r2SCAN+rVV10 predicts that Ba2PdO3 (Immm) has a ρ of 6.87 g/cc, an energy relative to competing phases of -67 meV/atom and an E_coh per atom of 5.15 eV per atom.

DFT (r2SCAN) predicts that the (0001) surface of Hf4Ru5In (R-3m) has a surface energy γ of 2.31 J/m².

RPBE predicts that the (100) surface of orthorhombic CuS (Cmcm) (remark: on (100), next to Cu and S) has a RPBE energy of O2 fragments coadsorbed on neighboring sites of -0.57 eV.

RPBE gives hexagonal BaNi2Cu3 (P6/mmm, #191) (remark: on (11−21)) a potential of zero charge (RPBE) of -1.98 V and a Cdl (RPBE) of 15.3 μF/cm².

DFT (r2SCAN) gives CaCu5-type LaNi5 a G-modulus of 62 GPa and a modulus of elasticity in tension of 164 GPa. In experiments on it, the shear modulus is 62.34 GPa (polycrystal, 0 K, resonant ultrasound) and the Young's modulus is 162.8 GPa (0 K, resonant ultrasound).

hybrid DFT (HSE06) predicts that KLaCr2O8 (P21/c) has a magnetization M of 0.00 μB per atom.

DFT (r2SCAN) gives a (111)-oriented orthorhombic Pt3Ge2 surface (Cmcm, #63) a vacuum work function of 5.04 eV.

r2SCAN+rVV10 predicts that SrAg2SiS4 (I222) has a magnetization M of 0.00 μB per atom.

r2SCANh gives rhombohedral La3BiO6 (R-3, #148) a calculated minimum direct band gap of 3.86 eV, a calculated band gap in the presence of spin-orbit coupling of 3.43 eV, a ρ of 6.64 g/cc and an energy relative to competing phases of 64 meV/atom.

DFT (r2SCAN) predicts that monoclinic Fe8Co2Ga (C2/m, #12) has a G-modulus of 92 GPa and a modulus of elasticity in tension of 236 GPa.

r2SCAN+rVV10 predicts that monoclinic Ag3TaSe2S2 (C2, #5) has a V/N of 23.5 Å3/atom.

DFT (r2SCAN) predicts that a lithium interstitial in hexagonal Nb3AlC2 (P63/mmc, #194) has a Li binding energy (one added atom) of -1.37 eV, a voltage for inserting one lithium atom of -1.37 V, a relaxation volume of one Li interstitial of 6.3 Å^3 and a change in total magnetization of the cell upon insertion of one Li atom of 0.00 μ_B.